Calculated properties

| Formula | Symmetry | Case | Theory | Remark | Result | experiment |
|---|---|---|---|---|---|---|
| Na4AgCl5 | Immm | - | PBE+D3(BJ) | doubtful: it includes the strain energy of another functional's geometry | energy of formation -1.67 eV per atom | - |
| MgHg$_{4}$Te$_{5}$ | I-4m2 | - | GGA-PBE | doubtful: it includes the strain energy of another functional's geometry | energy of formation -0.33 eV per atom | - |
| Mg$_{2}$Zn$_{3}$CdO$_{6}$ | Cm | - | SevenNet-0 (machine-learned potential) | - | transverse speed of sound in a polycrystal 2.770 km/s; elastic Debye temperature 394.2 K | - |
| TaWN$_{2}$ | Pmm2 | Ru$_{\mathrm{Ta}}$ center (site 2 of 2), 1 in 6 | SevenNet-l3i5 (machine-learned potential) | - | substitution energy 3.28 eV | - |
| NbSbO$_{5}$ | Cmc2$_{1}$ | - | GGA-PBEsol | - | volume 14.2 Å³ per atom | - |
| In2Ga2PSbAs2 | C2 | - | PET-MAD-S 1.6+D3(BJ) (machine-learned potential) | - | volume 25.8 Å³ per atom | - |
| Si2CGe | P63mc | neutral Si vacancy (3-fold site), 32-atom cell, from the pure elements | r²SCAN | doubtful: it includes the strain energy of another functional's geometry | defect formation energy -0.37 eV | - |
| Ti$_{2}$MoCo$_{2}$Si$_{3}$ | Cmcm | - | r²SCAN | - | energy of formation -0.67 eV per atom | - |
| Al$_{2}$ScGaO$_{6}$ | Cm | - | BLYP | doubtful | hole mass (harmonic mean over directions) 2.843 m_e | - |
| SnSi$_{5}$C$_{6}$ | P3m1 | N$_{\mathrm{C}}$ center (site 6 of 6), 1 in 24 | GGA-PBEsol | - | substitution energy -1.25 eV | - |
| 2H-SiGe | - | In$_{\mathrm{Si}}$ center, 25% In | r²SCAN | - | theoretical gap between filled and empty levels 0.000 eV | - |
| LiIn3 | Pm-3m | Ge substituting for In, 1 in 24 | r²SCAN | - | lattice constant a 4.495 Å; mean distance from the doped site to its 12 nearest neighbours 3.121 Å; change in volume per atom -1.076 % | - |
| Mg$_{3}$Zn$_{2}$CdO$_{6}$ (10-10) surface | P31m | 10.0 Å film | r²SCAN | - | theoretical band gap 2.24 eV | - |
| AlIn$_{5}$N$_{6}$ (10-10) surface | P31m | 10.5 Å film | GGA-PBE | - | ionization potential 5.33 eV | - |
| Ag$_{3}$Cd (0001) surface | P6$_{3}$/mmc | 9.5 Å film | GGA-PBEsol | - | surface energy 0.96 J/m² | - |
| Ti$_{2}$ZnSi | Pmmm | - | GGA-PBEsol | - | lattice constant a 2.746 Å; lattice constant b 3.840 Å; lattice constant c 5.457 Å; density 5.458 g/cm³; mean distance to the nearest neighbour 2.706 Å; shortest distance between two atoms 2.690 Å | - |
| rhombohedral graphite (C) | R-3m | two-dimensional crystal, 3 layers | non-SCC DFTB+LJ (tight binding) | doubtful: it includes the strain energy of another functional's geometry | cleavage energy 0.62 J/m² | - |
| Fe$_{6}$Co$_{5}$Ni | Pmmm | V$_{\mathrm{Co}}^{0}$ center (site 1 of 3), 24-atom cell, from the pure elements | GGA-PBE | - | defect formation energy 1.51 eV | - |
| Y$_{2}$O$_{3}$ | R-3c | Ti$_{\mathrm{Y}}$ center, 1 in 12 | HSE | - | theoretical widest gap near the Fermi level 2.956 eV; theoretical gap between filled and empty levels 2.762 eV; net spin moment of the cell 1 μB; largest spin moment on one atom 0.881 μB | undoped Y2O3 (Ia-3): band gap 5.6 eV (approximate) |
| ScSnSe$_{2}$I (100) surface | I-4m2 | 9.0 Å film | PW91 | doubtful: it includes the strain energy of another functional's geometry | surface energy 0.16 J/m² | - |
| monoclinic MoTe$_{2}$ | - | two-dimensional crystal, 3 layers | r²SCAN | - | work function 4.59 eV | MoTe2 (1T' (monoclinic), P21/m): work function 4.5 eV (film, UPS) |
| ScInN2 | P4/mmm | - | LDA | - | bulk modulus 209 GPa | - |
| w-boron nitride | - | Zn substituting for B, 1 out of 24 | GGA-PBE | - | substitution energy 6.91 eV | - |
| CrBr3 | R-3 | sheet, 2 layers | HSE | - | largest spin moment on one atom 2.959 μB | - |
| Al3InP2As2 | P1 | - | RPBE | - | hole mass (harmonic mean over directions) 0.287 m_e | - |
| RuCu | R-3m | - | GGA-PBEsol | - | volume 12.6 Å³ per atom | - |
| ZnO (100) surface | P4$_{2}$/mnm | 11.2 Å film | HSE06@PBE | - | theoretical band gap 2.65 eV | ZnO (phase not stated): band gap 3.4 eV (intrinsic, undoped) |
| In$_{3}$Al$_{3}$SbP$_{2}$As$_{3}$ | P31m | - | GGA-PBEsol | - | density 4.545 g/cm³; mean distance to the nearest neighbour 2.490 Å; lattice constant a 7.177 Å; lattice constant c 6.829 Å; mean distance from P to its 4 nearest neighbours 2.453 Å; mean distance from Sb to its 4 nearest neighbours 2.723 Å | - |
| P-AuBr | - | two-dimensional crystal, 3 layers | SCAN | - | electron affinity 3.70 eV | - |
| chalcopyrite BeSiAs2 | I-42d | (110) surface, 3.8 Å film | HSE06@PBE | - | theoretical band gap 1.98 eV | - |
| Sc3Al | Pm-3m | - | GGA-PBEsol | - | density of states within about 0.2 eV of the Fermi level 1.369 states/eV per atom; mean Fermi velocity 2.360 10⁵ m/s | - |
| MnP | - | (100)-oriented film, about 8 Å thick, with As for the outermost P | LDA | doubtful | density of states within about 0.2 eV of the Fermi level 0.931 states/eV per atom; spin polarisation near the Fermi level -4.03 %; largest spin moment on one atom 1.103 μB | - |